First-principles data

r2SCAN meta-GGA run on Cr2Ga (space group I4/mmm) finished: elastic tensor component C44 = 113.8 GPa, Poisson's ratio (Voigt–Reuss–Hill average) = 0.273, polycrystalline longitudinal sound velocity = 6.747 km s⁻¹, polycrystalline transverse sound velocity = 3.770 km s⁻¹, θ_D^el = 542.0 K
r²SCAN+D3(BJ) run on NbS2 (niobium disulfide) (space group R3m) finished: average volume per atom = 19.2 Å³ per atom
SOGGA run on Co2Ni (space group Pnma) (remark: doubtful: it includes the strain energy of another functional's geometry) finished: formation energy from the elements = 0.00 eV per atom
PET-OMat-S (machine-learned potential) run on Nb2Mo5W5 (space group P2/m), 1 + 1 superlattice finished: average volume per atom = 16.3 Å³ per atom
DFT (PBEsol) run on MnFeW2P4 (space group P-3m1), 1:1 superlattice finished: formation energy from the elements = -0.57 eV per atom
MACE-MPA-0 (machine-learned potential) run on Hf4Co2NiPt (space group Pm), 1:1 superlattice finished: θ_D^el = 243.7 K
DFT-LDA run on Nb2NiRu (space group P4/mmm), 1:1 superlattice finished: density of states N(E) averaged over approximately E_F ± 0.4 eV = 0.934 states/eV per atom
r2SCAN meta-GGA run on HfTiInAl (space group P4mm) finished: average volume per atom = 18.7 Å³ per atom
DFT (PBEsol) run on Nb2V2PdIn (space group Cmm2), 2 + 2 superlattice finished: theoretical bandgap energy = 0.00 eV
DFT (PBEsol) run on AgAu2InBi2 (space group P-4m2) (remark: doubtful: two programs disagree under PBEsol) finished: optical constant n at 193 nm = 0.955
DFT (PBEsol) run on CuNiO2 (space group Pmmm), 3 + 3 superlattice finished: density of states N(E) averaged over approximately E_F ± 0.4 eV = 0.555 states/eV per atom, Hill shear modulus = 34.92 GPa, Young's modulus (Voigt–Reuss–Hill average) = 98.58 GPa, Poisson's ratio (Voigt–Reuss–Hill average) = 0.412, polycrystalline longitudinal sound velocity = 6.053 km s⁻¹, polycrystalline transverse sound velocity = 2.346 km s⁻¹
B1WC run on CuInSeS (space group Pmm2), 3:3 superlattice finished: theoretical bandgap energy = 0.74 eV; vs expt.: CuInSeS (alloy, I-42d): band gap 1.2 eV
HSE06 hybrid DFT run on TiGeO4 (space group P-421m), 2 + 2 superlattice (remark: doubtful: two programs disagree under PBEsol) finished: optical constant n at 589 nm = 2.183, extinction coefficient at 193 nm = 0.949
DFT (PBEsol) run on MoGeO2 (space group R-3m) finished: average volume per atom = 11.7 Å³ per atom
r2SCAN meta-GGA run on Mo4C3 (space group R-3m) finished: density of states N(E) averaged over approximately E_F ± 0.4 eV = 0.539 states/eV per atom
r2SCAN meta-GGA run on IrSnS (space group P21/c) finished: average volume per atom = 18.9 Å³ per atom
DD-PBE0 run on zinc-blende BP (space group F-43m) finished: median photon energy hν for optical transitions = 6.870 eV
LAK run on SnPbBi2O4Cl2 (space group Amm2) finished: theoretical bandgap energy = 2.06 eV
optB88-vdW run on TaNbSe2S2 (space group Cm), 1:1 superlattice finished: density of states N(E) averaged over approximately E_F ± 0.4 eV = 0.516 states/eV per atom
DFT (PBEsol) run on Co4Ni (space group Immm) finished: a-axis lattice constant = 2.436 Å, b-axis lattice constant = 3.485 Å, c = 12.20 Å, volumetric mass density = 9.439 g cm⁻³, mean distance to the closest neighbouring atom = 2.428 Å, mean bond length at the Ni site for 12-fold coordination = 2.452 Å
PET-MAD-S 1.6 (machine-learned potential) run on Ca2Mg2TaNbN6 (space group P1), 2:2 superlattice finished: average volume per atom = 14.0 Å³ per atom
MACE-MPA-0 (machine-learned potential) run on YLuTa2N4 (space group P-6m2), 2:2 superlattice finished: Hill shear modulus = 174.3 GPa, Young's modulus (Voigt–Reuss–Hill average) = 436.3 GPa, Poisson's ratio (Voigt–Reuss–Hill average) = 0.252, polycrystalline longitudinal sound velocity = 6.601 km s⁻¹, polycrystalline transverse sound velocity = 3.804 km s⁻¹, θ_D^el = 553.2 K
DFT (PBEsol) run on InB2 (space group P6/mmm) finished: incompressibility = 124 GPa
mBEEF run on MoWFe2Pt4 (space group P4/mmm), 1:1 superlattice finished: formation energy from the elements = -0.39 eV per atom